{"formula": "LiInCl2", "sg": "P4/mmm", "xc": "PBEsol", "mean atomic volume [Å3/atom]": 21.3}
{"formula": "α-GaN", "xc": "LDA", "mean atomic volume [Å3/atom]": 11.1, "measured": "volume = 11.52 Å³/atom (diffraction)"}
{"formula": "AuInS2 (gold indium sulfide)", "sg": "P3m1, trigonal", "xc": "LDA", "mean atomic volume [Å3/atom]": 23.5}
{"formula": "ScTaInC", "sg": "P63mc", "case": "+0.8% biaxial strain in the (0001) plane", "xc": "PBEsol", "mean atomic volume [Å3/atom]": 16.5}
{"formula": "WSSe", "sg": "P-6m2", "case": "P-6m2 order with 7% unlike pairs", "xc": "PBE+D3(BJ)", "mean atomic volume [Å3/atom]": 18.6}
{"formula": "Hf3TiN4", "sg": "P21/m", "case": "+2.4% biaxial strain in the (100) plane", "xc": "PBEsol", "mean atomic volume [Å3/atom]": 11.2}
{"formula": "NiAs-type AlAs", "sg": "P63/mmc, hexagonal", "xc": "GFN1-xTB (tight binding)", "remark": "doubtful: it relaxed to a cell whose proportions differ from the given one's by over 8%", "mean atomic volume [Å3/atom]": 16.8, "measured": "AlAs (F-43m): volume = 22.67 Å³/atom (diffraction)"}
{"formula": "zinc-blende CdS", "sg": "F-43m, cubic", "case": "-0.75% biaxial strain parallel to (111)", "xc": "PBEsol", "mean atomic volume [Å3/atom]": 24.6, "measured": "unstrained CdS (F-43m): volume = 24.81 Å³/atom (diffraction)"}